Calculated properties

Fe<sub>9</sub>SrSi<sub>5</sub> [P6<sub>3</sub>/mmc] / PBE / magnetic moment 0.93 μB/atom
AlGaIn2Sb4 [P3m1] / MS2 (remark: doubtful) / density of states within about 0.2 eV of the Fermi level 0.020 states/eV per atom
InVCSn [P3m1], at 0.5 GPa / r2SCAN / magnetic moment 0.44 μB/atom
RbCdCoF6 [Imma] / PBE+U / largest spin moment on one atom 3.240 μB
SiGe [P-3m1], +2.4% biaxial strain in the (0001) plane / HSE06 / computed smallest direct gap 0.566 eV
cubic SnBaO<sub>3</sub>, -1.2% biaxial strain in the (110) plane / rigid-ion Morse (force field) (remark: without LO-TO splitting) / highest zone-center phonon 703 cm-1 [experiment: SnBaO3 (cubic perovskite, Pm-3m): highest zone-centre phonon = 723 cm⁻¹ (single crystal, LO3 mode, flux-grown, far-IR spectroscopy)]
SnAg<sub>2</sub>Cu [Fm-3m] / SevenNet-l3i5 (machine-learned potential) / elastic constant C11 80.02 GPa / elastic constant C12 100.1 GPa / elastic constant C44 23.26 GPa
Ca2Cr2O5 [Pbam], +2% biaxial strain in the (001) plane, other dimensions held / PBEsol (remark: not the ground state) / magnetic moment 0.67 μB/atom
SnBaS<sub>2</sub> [P2<sub>1</sub>/c], +3% biaxial strain in the (010) plane / LDA / hole mass (harmonic mean over directions) 0.525 m_e / mean in-plane stress, positive in tension 2.397 GPa
Zn<sub>8</sub>PdV<sub>3</sub> [P4/mmm] / PBE (remark: not the ground state; doubtful) / lattice constant a 3.828 Å / lattice constant c 11.69 Å / density 7.585 g/cm³ / mean distance to the nearest neighbour 2.706 Å
15R-ZnS, +2.25% shear strain between [11-20] and [1-100] / PBE / electron effective mass 0.17 m_e [experiment: unstrained ZnS (phase not stated): electron mass = 0.28 m_e (300 K)]
CsSbP<sub>2</sub>O<sub>8</sub> [P-3], +1.6% uniaxial strain along [0001], other dimensions held / PBEsol (remark: without LO-TO splitting) / highest zone-center phonon 1217 cm-1
AlBN<sub>2</sub> [P3m1] / HSE06@PBE / computed band gap 5.55 eV
ScAsO4 [I-4] / PBE (remark: doubtful) / hole mass (harmonic mean over directions) 3.212 m_e
MgZnW2O8 [P2] / PBE / hole mass (harmonic mean over directions) 2.338 m_e
alpha-PbO2 [Pbcn] / optB88-vdW (remark: doubtful: it relaxed to a cell whose proportions differ from the given one's by over 8%) / shear modulus (Hill average) 27.49 GPa / Young's modulus (Hill average) 74.13 GPa / Poisson's ratio (Hill average) 0.348 / longitudinal speed of sound in a polycrystal 3.539 km/s / transverse speed of sound in a polycrystal 1.708 km/s / elastic Debye temperature 236.9 K
TiVTa<sub>2</sub>Si<sub>4</sub> [Pmm2], +4.5% shear strain between [010] and [001] / LDA / density of states within about 0.2 eV of the Fermi level 0.467 states/eV per atom / energy relative to the unstrained cell 12.28 meV/atom / shear stress 6.055 GPa
Ge2SeSO6 [Pm] / SCAN / volume 15.9 Å³/atom
NaTl-type GaLi / r2SCAN / formation energy -0.35 eV/atom [experiment: formation enthalpy = -0.36 eV per atom (by direct reaction calorimetry)]
GeSn2C2 [R3m] / PET-OMAD-S (machine-learned potential) (remark: without LO-TO splitting) / highest zone-center phonon 766 cm-1
Al<sub>2</sub>GaScN<sub>4</sub> [P-42m], +1.6% biaxial strain in the (001) plane / GW (G₀W₀@PBE) / computed band gap 4.13 eV
AlTi [P3m1] / r2SCAN / lattice constant a 2.913 Å / lattice constant c 22.56 Å / density 3.748 g/cm³ / mean distance to the nearest neighbour 2.798 Å / shortest distance from Al to another atom 2.772 Å [experiment: AlTi (P4/mmm): density = 3.91 g/cm³]
FeNbSe4 [P-6m2], +1.2% biaxial strain in the (0001) plane / r2SCAN / computed band gap 0.00 eV
Hg4SSeTe2 [Cm], on the lattice of Cd4SSeTe2 / PBEsol / mean distance to the nearest neighbour 2.626 Å / mean distance from the Hg site to its 4 nearest neighbours 2.701 Å